First-principles data

HSE06 with spin-orbit coupling where it matters, averaged at 300 K, over all directions predicts that monoclinic RaAgAuGeS<sub>4</sub> [C2] (carriers: holes) has an average hole effective mass (HSE06) of 0.49 m_e. HSE06 with spin-orbit coupling where it matters, averaged at 300 K, over all directions gives cubic La<sub>3</sub>Cu<sub>3</sub>Sb<sub>4</sub> [I-43d] (carriers: holes) an average hole effective mass (HSE06) of 0.59 m_e. HSE06 with spin-orbit coupling where it matters, averaged at 300 K, over all directions gives orthorhombic ZnBe<sub>2</sub>Se<sub>3</sub> [Imm2] an average hole effective mass (HSE06) of 0.51 m_e. HSE06 with spin-orbit coupling where it matters, averaged at 300 K gives monoclinic zinc diphosphide an average hole effective mass (HSE06) of 0.45 m_e. Measurements on ZnP2 (P21/c) find a hole mass of 4.27 m_e (along a, exciton reflectivity and transmission spectra). HSE06 with spin-orbit coupling where it matters, averaged at 300 K, over all directions predicts that LaAlN2 [P4/nmm] has an average hole effective mass (HSE06) of 0.72 m_e. HSE06 with spin-orbit coupling where it matters, averaged at 300 K, over all directions gives cubic Mg<sub>6</sub>As<sub>3</sub>P [Ia-3] (carriers: holes) an average hole effective mass (HSE06) of 1.29 m_e. HSE06 with spin-orbit coupling where it matters, averaged at 300 K, over all directions gives InAlS2 [C2/c] (carriers: holes) an average hole effective mass (HSE06) of 1.23 m_e. HSE06 with spin-orbit coupling where it matters, averaged at 300 K, over all directions predicts that orthorhombic CuAl<sub>3</sub>P<sub>2</sub>Se<sub>2</sub> [Pmc2<sub>1</sub>] (carriers: holes) has an average hole effective mass (HSE06) of 0.86 m_e.